Computed values

Calculations on ordered In0.25Al0.75P0.75Sb0.25 (Pmm2) with PET-MAD-S 1.6 (machine-learned potential) yield a lowest Γ-point phonon frequency excluding acoustic modes (imaginary reported as negative) of 64.49 1/cm.
With MS-B86bl, we obtain for Sr2LaRuO6 (P-1) (remark: not the ground state) a net magnetization of 0.30 Bohr magnetons per atom.
With SG4, we obtain for Sc3In3Al2N8 (P2/m) (-3% uniaxial strain along [010]) a calculated lowest direct bandgap of 2.156 eV.
With DFT-r2SCAN, we obtain for K2Li4LaAcAs4 (C2/m) (+1% biaxial (001) strain at constant perpendicular cell length) an ε(0) of 18.7.
Calculations on Pb2CuO2F2 (I4/mmm) with r2SCAN+rVV10 yield a DOS near E_F (about ±0.2 eV) of 0.121 states/eV per atom.
With DFT (LDA), we obtain for Bi2ScAlO6 (R3) (remark: doubtful: it includes the strain energy of another functional's geometry) a formation energy of -2.55 eV atom⁻¹.
Calculations on Zn3InAlSe3S3 (P1) with r2SCAN+D4 yield an average high-frequency dielectric constant of 5.670 and a static refractive index n(0) averaged over directions of 2.381.
Calculations on ordered Ta0.5Nb0.5Pt5 (C2/m) with DFT (LDA) yield a DOS near E_F (about ±0.4 eV) of 0.759 states/eV per atom.
With DFT-PBEsol, we obtain for V2MoCr (F-43m) (+1.5% biaxial strain parallel to (001)) a DOS near E_F (about ±0.2 eV) of 0.888 states/eV per atom, a mean Fermi velocity ⟨v_F⟩ of 4.842 10⁵ m/s, a strain energy E_s of 7.532 meV per atom and an average of the two in-plane principal stresses (tension taken as positive) of 6.039 GPa.
With HSE12s, we obtain for TiHfWC3 (Imm2) a calculated energy band gap of 0.00 eV.
Calculations on Cd3ZnSeTe3 (R3m) (-0.75% biaxial strain in the (10-10) plane) with DFT-r2SCAN yield a volume per atom of 31.6 Å^3/atom.
Calculations on BaSrSnS4 (Ama2) with HISS yield an electron effective mass m* of 0.44 m_0.
With TM, we obtain for Au2CuAl3 (P-3m1) a volume per atom of 15.0 Å^3/atom.
Calculations on BaZrCu (P4/nmm) with BLYP yield a formation energy of 0.01 eV atom⁻¹.
With revM06, we obtain for Al3N2P (Imm2) (+1.6% biaxial strain in the (001) plane, other dimensions held) a calculated energy band gap of 2.18 eV.
Calculations on ordered Zr2CS0.5Se0.5 (P-6m2) with r2SCAN+SOC yield a formation energy of -1.51 eV atom⁻¹.
With DFT-HSE06, we obtain for Ni2CuAl (I4/mmm) (+1% biaxial strain parallel to (001)) a lowest Γ-point phonon frequency excluding acoustic modes (imaginary reported as negative) of 193.4 1/cm.
Calculations on BaMgCu (P-6m2) with PET-OMAD-S (machine-learned potential) yield a C44 of 12.03 GPa and a ν (Hill average) of 0.380.
With DFT-r2SCAN, we obtain for La2S2HF (P-6m2) an ε(0) of 17.1.
With MACE-MPA-0 (machine-learned potential), we obtain for K2AcLaSe4 (P2/m) a K_0 of 30 GPa.
With r2SCAN+SOC, we obtain for Nb2Cr3Mo (R-3m) a DOS near E_F (about ±0.2 eV) of 1.058 states/eV per atom.
Calculations on Cd2AuAg (Fm-3m) with LDA+SOC yield a volume per atom of 17.6 Å^3/atom. Experimentally, Cd2AuAg (Fm-3m) has a volume of 18.35 Å³/atom (diffraction).
With SCAN, we obtain for CaMn2Bi2 (P-3m1) (remark: not the ground state) a DOS near E_F (about ±0.2 eV) of 0.339 states/eV per atom, a spin polarisation in the vicinity of the Fermi level of -68.82 % and a largest single-site spin moment (m_max) of 4.421 μ_B. In experiments on CaMn2Bi2 (P-3m1), the ordered moment is 3.85 μB (for Mn, at 5 K, by neutron diffraction, on a powder).
With PET-OMAD-S (machine-learned potential), we obtain for Ta2Si (I4/mcm) (-1.5% biaxial strain parallel to (001)) a strain energy E_s of 6.621 meV per atom and an average of the two in-plane principal stresses (tension taken as positive) of -4.547 GPa.
Calculations on In4P2NSb (Pmm2) with PET-OMAD-S (machine-learned potential) yield a K_0 of 65 GPa.
Calculations on LaYZnGa (Imm2) with HISS+SOC yield a calculated energy band gap of 0.00 eV.
With sX-LDA, we obtain for ZnIn4Sb4S (R3m) a calculated energy band gap of 0.00 eV.
With MACE-MPA-0 (machine-learned potential), we obtain for Sb2GeO5 (Cmc21) a volume per atom of 15.2 Å^3/atom.
With LAK, we obtain for AgHg2InTe3Se (Cm) (remark: doubtful: it includes the strain energy of another functional's geometry) a formation energy referenced to the I-42m phases of AgHg2InSe4 and AgHg2InTe4 of 5.743 meV per atom.
With r2SCAN+SOC, we obtain for Cu2TlAlSe4 (I-4) a formation energy of -0.51 eV atom⁻¹.
Calculations on cubic Laves phase TiCr2 (-3% biaxial strain parallel to (001)) with DFT-PBEsol yield a lowest Γ-point phonon frequency excluding acoustic modes (imaginary reported as negative) of 230.0 1/cm.
Calculations on alpha-SnSe (Pnma) (+1.6% uniaxial strain along [100], other dimensions held) with rVV10 yield a lowest Γ-point phonon frequency excluding acoustic modes (imaginary reported as negative) of 20.77 1/cm.